Computed values

According to DFT-PBEsol, KTi2O3 (space group P-3m1) has a volume of 11 Å³ per atom.
At the r2SCAN+rVV10 level, monoclinic Cs$_2$Mg$_{15}$H$_{32}$ (space group C2/m) shows a volume of 12 Å³ per atom.
At the DFT-r2SCAN level, orthorhombic Y$_3$Pd$_3$Ga$_8$ (space group Immm) shows a volume of 18 Å³ per atom.
At the r2SCAN+rVV10 level, GdO (space group P3m1) shows a volume of 17 Å³ per atom.
According to DFT-r2SCAN, orthorhombic chromium dioxide (space group Pbca) has a volume of 10 Å³ per atom. Experimentally, CrO2 (P42/mnm) has a volume of 9.50 Å³/atom (diffraction).
At the DFT-r2SCAN level, B2 nickel monoaluminide (space group Pm-3m) shows a volume of 12 Å³ per atom. In experiments on NiAl (Pm-3m), the volume is 11.96 Å³/atom (diffraction).
At the DFT-r2SCAN level, MgNi21Pt42Ag8 (space group P3m1) shows a volume of 14 Å³ per atom.
According to DFT-r2SCAN, rhombohedral K$_2$Ba$_2$ZrTiTa$_2$O$_{12}$ (space group R-3m) has a volume of 13 Å³ per atom.
According to r2SCAN+rVV10, tetragonal AuAl$_3$As$_2$Te$_2$ (space group P-4m2) has a volume of 26 Å³ per atom.
At the r2SCAN+U+rVV10 level, CsNi2GeO3(AsO4) (space group R-3) shows a volume of 13 Å³ per atom.
According to DFT-r2SCAN, monoclinic Hf$_7$TeO$_{16}$ (space group C2) has a volume of 12 Å³ per atom.
According to r2SCAN+rVV10, tetragonal CsTl$_3$F$_4$ (space group P4/nmm) has a volume of 22 Å³ per atom.
According to DFT-r2SCAN, WFeIr2 (space group Cmcm) has a volume of 14 Å³ per atom.
At the r2SCAN+rVV10 level, MgRh2Si (space group Fm-3m) shows a volume of 13 Å³ per atom.
At the DFT-r2SCAN level, orthorhombic MgBeTe$_2$ (space group Pna2$_1$) shows a volume of 28 Å³ per atom.
At the DFT-r2SCAN level, orthorhombic NiIrSi$_2$ (space group Pmn2$_1$) shows a volume of 13 Å³ per atom.
At the r2SCAN+rVV10 level, monoclinic W$_3$Se$_{10}$ (space group C2) shows a volume of 25 Å³ per atom.
At the DFT-r2SCAN level, cubic Ca$_3$Co$_4$Si$_4$ (space group I-43m) shows a volume of 16 Å³ per atom.
According to r2SCAN+D4, trigonal Sb$_{25}$Te$_{12}$ (space group P-3m1) has a volume of 32 Å³ per atom.
According to DFT-r2SCAN, orthorhombic Y$_2$PtSi$_6$ (space group Cmce) has a volume of 18 Å³ per atom.
At the DFT-r2SCAN level, monoclinic RhV$_3$S$_4$ (space group C2/m) shows a volume of 15 Å³ per atom.
According to r2SCAN+rVV10, trigonal GaAlS$_3$ (space group P-3m1) (treated as non-magnetic) has a volume of 20 Å³ per atom.
At the DFT-r2SCAN level, orthorhombic ZnBeO$_2$ (space group Pmc2$_1$) shows a volume of 9 Å³ per atom.
According to DFT-r2SCAN, orthorhombic Ba$_2$PtH$_4$ (space group Pbcm) has a volume of 18 Å³ per atom.